AgCd in Pnma was studied in PET-OMAD, Reuss's bound at 300 K (on a structure that the potential relaxed and DFT didn't), where its MLIP-predicted bulk modulus (Reuss average) at 300 K equals 84 GPa.

CaPd$_3$P in Pm$\bar{3}$m was studied in PBEsol, where its enthalpy of formation equals -0.67 eV/atom.

TlTa(BO$_3$)$_2$ in R$\bar{3}$ (window: 120 400) was studied in PBEsol, where its dominant Raman peak position (120–400 cm⁻¹ window) equals 388 cm⁻¹, its dS/dΩ of the strongest Raman line within 120–400 cm⁻¹ equals 242.8 10⁻⁹ per cm and steradian, its Raman efficiency summed over all non-longitudinal modes between 120 and 400 cm⁻¹ equals 269.9 10⁻⁹ per cm and steradian, its area of the most intense Raman band in the 120–400 cm⁻¹ range as a percentage of the full-spectrum area equals 24 % and its highest Γ-point phonon frequency without LO–TO splitting equals 1224 cm⁻¹.

Ti(CN$_2$)$_2$ in Pbcn was studied in r2SCAN+D4, where its crystal density equals 2.24 g/cm³ and its formation energy ΔE$_{cp}$ relative to the most competing phases equals 135 meV per atom.

Within r2SCAN+rVV10, ferroelectric KDP (KH$_2$PO$_4$) is found to have a V/N of 11.8 Å^3/atom. In the lab, it shows a volume of 11.85 Å³/atom (diffraction).

Within r²SCAN, AgBiTi2O6 in Cm is found to have an enthalpy of formation of -2.32 eV/atom.

Pd$_5$Cd$_4$Si in P4/mmm (wavelength: 633, thickness: 10) was studied in PBEsol, where its lowest plasma energy ħω_p over all polarisations equals 5.59 eV, its reflectance R at λ = 633 nm equals 64 %, its quasi-static Q$_{LSPR}$ (−ε$_1$/ε$_2$) at 633 nm equals 0.79, its L* value equals 80, its colour coordinate a* equals 3 and its colour coordinate b* equals 11.

Nd3Gd(BO3)4 in P1 was studied in r2SCAN, at 300 K with vibrations, where its equilibrium volume at 300 K (r2SCAN + phonons) equals 12.27 Å^3/atom.

Within r²SCAN, ThRhSb in P63mc is found to have a total magnetic moment per atom of 0.00 μB per atom.

Within phonons alone in r2SCAN, at 300 K, ThPtAl in P$\bar{6}$2m is found to have an electron λ$_{mfp}$ (300 K, r2SCAN) of 11.3 nm.

LiZnP in P6$_3$mc was studied in HSE06, where its computed bandgap equals 1.98 eV. In experiments on LiZnP (F-43m), the band gap is 2.04 eV (direct).

Ti2TcSi6 in I4/mmm was studied in r²SCAN, where its V/N equals 13.5 Å^3/atom.

Within PBEsol, ordered BaIn$_{1.5}$Ga$_{0.5}$ in Cm is found to have an Allen–Dynes logarithmic average frequency of 9.8 meV and a λ × mean-squared phonon energy of 28 meV².

Cs$_3$PtGe$_4$ in Pmmn was studied in a learned potential, on a structure that the potential relaxed and DFT didn't, where its volume of the MLFF-optimized structure without DFT optimization equals 34.26 Å^3/atom, its energy of formation ΔE$_f$ from a machine-learned interatomic potential at the geometry optimized with that potential rather than DFT equals -0.249 eV/atom and its MLP-predicted formation energy with respect to competing phases for a structure relaxed by the MLP only, without DFT equals 70 meV per atom.

Within r²SCAN, TmTl$_6$ in Fm$\bar{3}$m is found to have a crystal density of 11.21 g/cm³, a formation energy ΔE$_{cp}$ relative to the most competing phases of 63 meV per atom and a density of states at the Fermi level of 0.62 per eV per atom.

CsTaWO$_6$ in R3m was studied in r²SCAN, where its high-frequency dielectric constant equals 4.74, its lowest optical phonon frequency equals 148 cm⁻¹, its wavenumber of the highest vibrational mode at the Brillouin zone center with TO–LO splitting equals 929 cm⁻¹ and its width of the range with a negative dielectric constant within the 770–1250 cm⁻¹ window equals 37 cm⁻¹.